Calculated properties

[HSE06+D3] Se2S (P21), -2.4% biaxial strain parallel to (001): calculated band gap = 2.49 eV
[PET-OMat-S (machine-learned potential)] VCo2Pb (Fm-3m): bulk modulus = 143 GPa
[PET-OMAD-S (machine-learned potential)] Ruddlesden-Popper Ba2SnO4 (I4/mmm), uniaxial strain ε = -1% along [110]: volume = 16.2 Å³ per atom; vs lab value: unstrained Ba2SnO4 (I4/mmm): volume 16.17 Å³/atom (diffraction)
[MACE-MPA-0 (machine-learned potential)] ZrAgSn (I4/mmm): lowest optical phonon at the zone centre (negative if imaginary) = 66.38 cm⁻¹
[AK13] CaZn2O3 (Immm), external pressure of 10 GPa: calculated smallest direct gap = 3.282 eV
[HSE06@PBE] SbSeI (Pnma), +2.25% biaxial strain parallel to (001): calculated band gap = 1.98 eV; vs lab value: unstrained SbSeI (Pnma): band gap 1.7 eV
[PBEsol] Pt3Ag5 (Cmmm): formation energy = 0.04 eV per atom
[r2SCAN] Zr3Ir (Pm-3n) (remark: doubtful: the cell is unstable against strain in DFT): elastic constant C11 = 177.0 GPa, elastic constant C12 = 129.9 GPa, elastic constant C44 = -64.30 GPa
[r2SCAN] ordered AlP0.5As0.5 (R-3m): hole mass (harmonic mean over directions) = 0.199 m_e, shear modulus (Hill average) = 44.42 GPa, Young's modulus (Hill average) = 111.2 GPa, elastic constant C11 = 139.9 GPa, elastic constant C12 = 45.46 GPa
[HSE06] Sc2MnCdC (P4/mmm) (remark: doubtful: it includes the strain energy of another functional's geometry): formation energy = -0.42 eV per atom
[HSE06] LuZrSi2 (Amm2) (remark: doubtful: differences from other cells or methods may come from unequal k-meshes, smearings or other settings): density of states within about 0.2 eV of the Fermi level = 0.328 states/eV per atom
[PET-OMat-S (machine-learned potential)] rock-salt ZnS (Fm-3m), -2.4% biaxial strain in the (001) plane: energy relative to the unstrained cell = 9.019 meV/atom, mean in-plane stress, positive in tension = -3.960 GPa
[HSE06] In3BP2Sb2 (Pm): calculated band gap = 0.00 eV
[HSE06] A15 V3Co, uniaxial strain ε = +1% along [110] (remark: doubtful: the average over energy may be far from the value at the Fermi level itself, and can even change the other way): density of states within about 0.2 eV of the Fermi level = 0.342 states/eV per atom
[r2SCAN] Mg2PdCu3 (R-3m), in the Mg2NiCu3 lattice: density of states within about 0.2 eV of the Fermi level = 0.297 states/eV per atom
[HSE06] Y2C3N6 (C2/m), biaxially strained by +2.4% in the (001) plane, cell otherwise fixed: calculated band gap = 3.64 eV